First-principles data

rVV10 run on C6H3I2NSe3 (P-1) finished: volume = 18.0 Å³/atom
GGA-PBEsol run on MgIn2AlSn2 (Ibam) finished: calculated band gap = 0.00 eV
HSE run on SrSnO3 (strontium stannate) (Imma) finished: mean electron effective mass = 0.31 m_e
PBEsol+DMFT run on TaW3Co8 (P-4m2) finished: calculated band gap = 0.00 eV
HSE run on CrB3 (R-3m) finished: calculated band gap = 0.00 eV
PET-OMat-S (machine-learned potential) run on CeAs5 (P21/m) finished: elastic Debye temperature = 242.6 K
MACE-MPA-0 (machine-learned potential) run on Ga2SbB2As5 (Imm2) finished: bulk modulus = 54 GPa
PET-OMat-S (machine-learned potential) run on NbCu2 (Fd-3m) finished: volume = 13.9 Å³/atom
r²SCAN+rVV10 run on LiSbS (P21/m) finished: formation energy = -0.87 eV/atom
r²SCAN run on Hf2BAs (Cmcm) finished: volume = 16.3 Å³/atom
r²SCAN run on Ta2C (tantalum hemicarbide) (I4/mcm) finished: volume = 13.0 Å³/atom; vs expt.: Ta2C (P-3m1): volume = 13.77 Å³/atom (293 K, diffraction)
HSE run on MgLi2SnS4 (I-42m) finished: volume = 22.0 Å³/atom
GGA-PBEsol run on Ir7Pt (Fmm2), -1.5% uniaxial strain along [001] finished: volume = 14.2 Å³/atom
vdW-DF2 run on Cu5Hg2Al (I4/mmm) (remark: doubtful: it relaxed to a cell whose proportions differ from the given one's by over 8%) finished: formation energy = -0.04 eV/atom
r²SCAN run on B2 PdIn, +3% biaxial strain in the (111) plane (remark: doubtful) finished: mean Fermi velocity = 10.42 10⁵ m/s, energy relative to the unstrained cell = 18.81 meV/atom
r²SCAN+rVV10 run on Sc2ZnGeO5 (P3m1) finished: hole mass (harmonic mean over directions) = 2.130 m_e, median energy of the optical transitions = 6.706 eV
PET-OMat-S (machine-learned potential) run on Pb3HgTe4 (P1), P1 order with 46% unlike pairs finished: volume = 35.6 Å³/atom
mBEEF run on Ir3AgCu2 (P3m1), on the lattice of Co3AgCu2 finished: density of states within about 0.2 eV of the Fermi level = 0.674 states/eV per atom
GGA-PBEsol run on Pd2Rh2Cu (Cmcm) (remark: without LO-TO splitting) finished: highest zone-center phonon frequency = 244 cm-1
HSE run on V4Pd (Fmmm), at 4 GPa finished: calculated band gap = 0.00 eV
PET-OMAD-S (machine-learned potential) run on VN (vanadium nitride) (I41md) finished: volume = 8.3 Å³/atom; vs expt.: VN (Fm-3m): volume = 8.79 Å³/atom (diffraction)
r²SCAN run on PbO (lead(II) oxide) (Pm-3m) finished: density = 11.51 g/cm³, mean distance to the nearest neighbour = 2.755 Å, lattice constant a = 3.182 Å, mean distance from the Pb site to its 8 nearest neighbours = 2.755 Å; vs expt.: PbO (phase not stated): density = 9.5 g/cm³ (293 K)
PET-OMat-S (machine-learned potential) run on Sc3In3Sb2S4 (P-1) (remark: without LO-TO splitting) finished: highest zone-center phonon frequency = 293 cm-1
HSE run on Cr4CoNiB4 (Pmmm) finished: calculated band gap = 0.00 eV